## trigonal Ga$_2$Al$_2$N$_3$P (space group P3m1), (0001)-plane biaxial strain: +0.8%
HSE06 results
mean atomic volume: 12.9 A^3/atom

## orthorhombic YGaAl$_2$N$_4$ (space group Pmm2)
MACE-MPA-0+D3(BJ) (machine-learned potential) results
mean atomic volume: 12.3 A^3/atom

## monoclinic ordered Mg$_{0.5}$Hg$_{0.5}$SnTe$_2$ (space group P2/m)
PBEsol results
mean atomic volume: 28.8 A^3/atom

## CuZrSn (space group P63mc)
PET-OMat-S (machine-learned potential) results
mean atomic volume: 19.0 A^3/atom

## orthorhombic BaAuInGa$_2$ (space group Imm2)
MACE-MPA-0 (machine-learned potential) results
mean atomic volume: 25.2 A^3/atom

## orthorhombic ordered Ba$_{0.5}$Sr$_{0.5}$ (space group Cmmm)
r2SCAN results
mean atomic volume: 59.9 A^3/atom

## cubic SrPd$_4$Ag (space group F$\bar{4}$3m)
GAM results
mean atomic volume: 20.2 A^3/atom

## rhombohedral SbInF$_6$ (space group R$\bar{3}$)
r²SCAN0+SOC results
mean atomic volume: 17.3 A^3/atom

## LaAuAlSi2 (space group No. 107)
SCAN+rVV10 results
mean atomic volume: 19.3 A^3/atom

## tetragonal HgMnPd (space group P4/nmm)
PBEsol results
remark: not the ground state
mean atomic volume: 15.9 A^3/atom

## Sr2GeO4 (space group I4/mmm)
PBEsol results
mean atomic volume: 12.9 A^3/atom

## cubic ScCu$_5$ (space group F$\bar{4}$3m)
HISS results
mean atomic volume: 13.7 A^3/atom

## monoclinic AgCNS, at p = 8 GPa
r2SCAN results
mean atomic volume: 14.7 A^3/atom
measured: AgCNS (C2/c) at ambient pressure: volume 17.71 Å³/atom (diffraction)

## AlB3N4 (space group P-43m), +3% uniaxial strain along [111]
PBEsol results
mean atomic volume: 7.1 A^3/atom

## hexagonal BaAuP (space group P6$_3$/mmc)
PBEsol results
mean atomic volume: 24.8 A^3/atom

## HfTi3 (space group Cmcm)
PBEsol results
mean atomic volume: 18.0 A^3/atom

## monoclinic GeSi$_2$C$_3$ (space group Cm), (001)-plane biaxial strain: +1%
PBEsol results
mean atomic volume: 11.4 A^3/atom

## monoclinic Rb$_2$NaGaI$_4$ (space group P2/m), at p = 1 GPa
PET-MAD-S 1.6 (machine-learned potential) results
mean atomic volume: 39.1 A^3/atom

## monoclinic ordered Ga$_{0.5}$Al$_{0.5}$Sb (space group P2/m)
PET-OMAD-S (machine-learned potential) results
mean atomic volume: 29.3 A^3/atom

## Sr2RuTlO6 (space group Fm-3m)
HSE12s results
remark: not the ground state
mean atomic volume: 13.5 A^3/atom

## KAlSeTe (space group I212121), +2.4% uniaxial strain along [010]
mBEEF results
mean atomic volume: 33.4 A^3/atom

## IrRh5Si4 (space group C2/m)
MACE-MPA-0 (machine-learned potential) results
mean atomic volume: 14.2 A^3/atom

## tetragonal WRu (space group P4/nmm)
PBEsol results
mean atomic volume: 14.6 A^3/atom

## rhombohedral BaIr$_2$Cu (space group R3m), (0001)-plane biaxial strain: -3.6%
PBEsol results
mean atomic volume: 21.0 A^3/atom